DFT results

Compound; Space group; Theory; Result; experiment
rhombohedral SrMnF₆; R-3, #148; r2SCAN+U; μ_0M_s 0.30 T; -
monoclinic K₃Gd(PO₄)₂; P2₁/m, #11; r2SCAN meta-GGA; μ_0M_s 0.41 T; saturation moment per atom 0.4807 μB (powder, in a saturating field, 1.8 K, saturation of M(H) up to 7 T)
monoclinic Ca₃YMn₃O₃(BO₃)₄; Pm, #6; r2SCAN+U; μ_0M_s 0.49 T; -
orthorhombic Pd₅Ag; Pmmn, #59; r2SCAN meta-GGA; "μ_0M_s 0.19 T; spin polarization of the density of states at the Fermi level -50 %"; -
C36H34N2NiO6; P-1; r2SCAN+rVV10; μ_0M_s 0.031 T; -
trigonal KNaNpBr₆; P-31c, #163; r2SCAN+rVV10; μ_0M_s 0.11 T; -
tetragonal Zr₄Zn; I4/m, #87; r2SCAN meta-GGA; "μ_0M_s 0.047 T; spin polarization of the density of states at the Fermi level 15 %"; -
La5Al2Ge; I4/mcm; r2SCAN meta-GGA; "μ_0M_s 0.011 T; spin polarization of the density of states at the Fermi level 13 %"; -
trigonal KLiWBr₆; P-31c, #163; r2SCAN+U+rVV10; μ_0M_s 0.083 T; -
tetragonal Ti₅Zn₂Al; I4/mmm, #139; r2SCAN meta-GGA; "μ_0M_s 0.21 T; spin polarization of the density of states at the Fermi level 1 %"; -
Sr2InIrO6; Fm-3m; r2SCAN meta-GGA; "μ_0M_s 0.18 T; spin polarization of the density of states at the Fermi level -100 %"; -
monoclinic Rb₃PuCl₆; P2₁/c, #14; r2SCAN+rVV10; μ_0M_s 0.17 T; -
Rb2TaBr6; Fm-3m; r2SCAN+rVV10; μ_0M_s 0.041 T; -
tetragonal RbPbCu₂F₈; I-4, #82; r2SCAN meta-GGA; "μ_0M_s 0.068 T; spin polarization of the density of states at the Fermi level 100 %"; -
monoclinic LiBaPaSe₃; P2₁/m, #11; r2SCAN+rVV10; "μ_0M_s 0.13 T; spin polarization of the density of states at the Fermi level 35 %"; -
TiNi6Al; P4/mmm; r2SCAN meta-GGA; "μ_0M_s 0.075 T; spin polarization of the density of states at the Fermi level -74 %"; -
MgFe11O18; P1; r2SCAN+U; μ_0M_s 0.15 T; -
LiUTiS4; Imma; r2SCAN meta-GGA; "μ_0M_s 0.23 T; spin polarization of the density of states at the Fermi level 100 %"; -
Ba3SrPt3; R-3; r2SCAN meta-GGA; "μ_0M_s 0.019 T; spin polarization of the density of states at the Fermi level -3 %"; -
rhombohedral ScTi₆Sn₄; R-3m, #166; r2SCAN meta-GGA; "μ_0M_s 0.34 T; spin polarization of the density of states at the Fermi level -45 %"; -
orthorhombic HgPaCl₄; Imma, #74; r2SCAN+rVV10; μ_0M_s 0.058 T; -
tetragonal Ag₄MnSe₄; I-42m, #121; r2SCAN meta-GGA; "μ_0M_s 0.18 T; spin polarization of the density of states at the Fermi level 43 %"; -
monoclinic MnN₂Se₂; C2/m, #12; r2SCAN+rVV10; "μ_0M_s 0.33 T; spin polarization of the density of states at the Fermi level 99 %"; -
ZrCo4Ga; F-43m; r2SCAN meta-GGA; "μ_0M_s 0.94 T; spin polarization of the density of states at the Fermi level -30 %"; -
tetragonal Fe₂MnSi; P4/mmm, #123; r2SCAN meta-GGA; "μ_0M_s 1.81 T; spin polarization of the density of states at the Fermi level -25 %"; Fe2MnSi (L2_1, Fm-3m): saturation moment per atom 0.6 μB (5 K, bulk, prepared at 900 C)
orthorhombic Rb₂VBr₆; Immm, #71; r2SCAN+U+rVV10; μ_0M_s 0.042 T; -
CsMnRhCl6; P312; r2SCAN+U+rVV10; μ_0M_s 0.22 T; -
triclinic CoSiF₆·6H₂O; P-1, #2; r2SCAN+U+rVV10; μ_0M_s 0.16 T; -
tetragonal Rb₃CuF₅; P4/mbm, #127; r2SCAN meta-GGA; μ_0M_s 0.068 T; -
monoclinic Hf₃Co₂; C2/m, #12; r2SCAN meta-GGA; "μ_0M_s 0.039 T; spin polarization of the density of states at the Fermi level 0.0 %"; -
monoclinic RbCuRuCl₆; C2, #5; r2SCAN+rVV10; μ_0M_s 0.096 T; -
monoclinic Pb₂U₃Se₈; C2/m, #12; r2SCAN+rVV10; "μ_0M_s 0.17 T; spin polarization of the density of states at the Fermi level 100 %"; -